DFT results

With r2SCAN+rVV10, we obtain for Zn$_{3}$As$_{2}$ (space group I4$_{1}$/acd, tetragonal) a mean atomic volume of 19.9 Å³/atom. Experiment gives Zn3As2 (Pn-3m) a volume of 19.61 Å³/atom (diffraction). Calculations on Na3PrN (space group P4/nmm) (spin-orbit: if heavy) with r2SCAN yield a phonon-limited resistivity at room temperature along the most conductive direction (r2SCAN, with any spin-orbit correction) of 5.67 μΩ cm, a r2SCAN electrical resistivity anisotropy ratio (max/min, including any SOC correction) of 62.71, a Ziman resistivity ρ$_{e}$-ph at T = 77 K (r²SCAN plus SOC correction, if any) of 1.36 μΩ cm, a phonon-limited TCR at room temperature (r2SCAN, including any SOC correction) of 0.368 % per K, a Drude scattering time τ at room temperature of 34.6 fs and a plasma energy ħω_p (r2SCAN) of 4.09 eV. With r2SCAN, we obtain for Fe$_{3}$Ni$_{2}$ (space group I4/mmm, tetragonal) a B$_{0}$ of 182 GPa. As measured, Fe0.60Ni0.40 (alloy, Fm-3m) has a bulk modulus of 129 GPa (paramagnetic-state modulus). Calculations on Y$_{4}$N$_{3}$ (space group R$\bar{3}$m, rhombohedral) with r2SCAN yield a theoretical bandgap energy of 0.00 eV.